Simulation summary

- trigonal ordered In₀.₅Al₀.₅YN₂ [P3m1]: PBEsol cell volume per atom 15.4 Å³ per atom
- cubic Si₇C [P4̄3m]: MS2 cell volume per atom 17.3 Å³ per atom
- TaAsP, (100)-cut slab, thickness: approx. 12 Å, indexing: ordered cell, substitution: Bi for outermost As: RPBE vacuum work function 4.45 eV
- AlB3N4 [Amm2], neutral N vacancy (next to 4 B), 48-atom cell: TPSS cell spin magnetic moment 1 Bohr magnetons, highest spin moment of any atom 0.239 Bohr magnetons
- rhombohedral CoAl(112̄0) surface [R3̄m], 6.8 Å slab: PBE magnetization M 0.41 μ_B/atom
- Pt2Si3 [P63/mmc], (0001) surface, 12.1 Å film: PBEsol vacuum work function 4.35 eV
- tetragonal HfZr₂N₃(110) surface [I4/mmm], 4.6 Å slab: PBE average nearest-neighbor distance 2.215 Å, extent of the slab's atomic coordinates along the surface normal 2.438 Å, closest atom–atom distance 2.135 Å
- monoclinic ordered CsYHgSe₁.₅S₁.₅ [Cm]: r2SCAN E_f -1.48 eV/atom
- monoclinic ordered Hf₀.₅Ti₀.₅O₂(100) surface [C2/m], 12.1 Å slab: PBEsol VBM depth below vacuum 7.24 eV
- triclinic Pb₅SnS₄Se₂ [P1], neutral lead vacancy (site 2 of 5), 36-atom supercell: LDA theoretical gap between the highest occupied and lowest unoccupied levels 0.000 eV
- cubic Ni₄TiSiO₈ [F4̄3m]: PBEsol highest spin moment of any atom 1.514 Bohr magnetons
- NaMnO2 [P-1], neutral Mn vacancy, 32-atom cell: r2SCAN cell spin magnetic moment 5 Bohr magnetons, highest spin moment of any atom 3.629 Bohr magnetons
- orthorhombic Ta₂WCN₂(010) surface [Amm2], 5.8 Å slab: PBEsol vacuum work function 4.49 eV
- tetragonal ordered SrHf₀.₅Ti₀.₅O₃(100) surface [I4/m], 5.7 Å slab: PBE average nearest-neighbor distance 2.027 Å, extent of the slab's atomic coordinates along the surface normal 4.788 Å, closest atom–atom distance 1.776 Å
- MoO₃-II [P2₁/m], nitrogen dopant on an oxygen site (site 2 of 3), 1 out of 24: LDA cell spin magnetic moment 1 Bohr magnetons, highest spin moment of any atom 0.764 Bohr magnetons
- tetragonal CoPt₃Ni₂ [P4/mmm]: PBE magnetization M 0.71 μ_B/atom
- tetragonal Si₃CGe₂(100) surface [I4̄m2], 3.6 Å slab: LDA surface energy γ 0.99 J/m2
- trigonal ordered Ga₀.₇₅Al₀.₂₅N [P3m1]: PET-OMat-S (machine-learned potential) E_f -0.75 eV/atom
- AgAlTe2 [I-42d]: PBEsol elastic tensor component C44 23.78 GPa, Poisson's ratio (Voigt–Reuss–Hill average) 0.343, polycrystalline longitudinal elastic wave velocity vl 3.686 km s⁻¹, transverse acoustic velocity vT in polycrystalline form 1.802 km s⁻¹, Debye temperature from elastic constants 194.1 K
- hexagonal Ni₂SbTe₂ [P6₃/mmc]: PBE electronic DOS in a window of about ±0.4 eV centered on the Fermi energy 0.545 states/eV per atom
- rhombohedral InCu₃O₂ [R3̄m], neutral copper vacancy, 24-atom supercell: revPBE (remark: doubtful) electronic DOS in a window of about ±0.4 eV centered on the Fermi energy 0.165 states/eV per atom
- rhombohedral PbSnSSe(112̄0) surface [R3m], 6.3 Å slab: LDA VBM depth below vacuum 4.57 eV
- CuAl3 [P-3m1], (10-10) surface, 9.6 Å film: PBEsol electronic DOS in a window of about ±0.2 eV centered on the Fermi energy 0.319 states/eV per atom
- ZnO, manganese dopant on a zinc site, 1 out of 18: r2SCAN theoretical widest band gap in the vicinity of the Fermi level 0.592 eV, theoretical gap between the highest occupied and lowest unoccupied levels 0.172 eV [expt.: undoped ZnO (wurtzite, P63mc): band gap = 3.38 eV]